## gamma-copper(I) bromide [F-43m], (001)-plane biaxial strain: +2%
DFT-PBEsol results
volume per atom: 22 Å^3/atom
expt.: unstrained CuBr (F-43m): volume 23.09 Å³/atom (diffraction)

## rutile-type ruthenium dioxide
MACE-MPA-0 (machine-learned potential) results
volume per atom: 11 Å^3/atom
expt.: volume 10.45 Å³/atom (diffraction)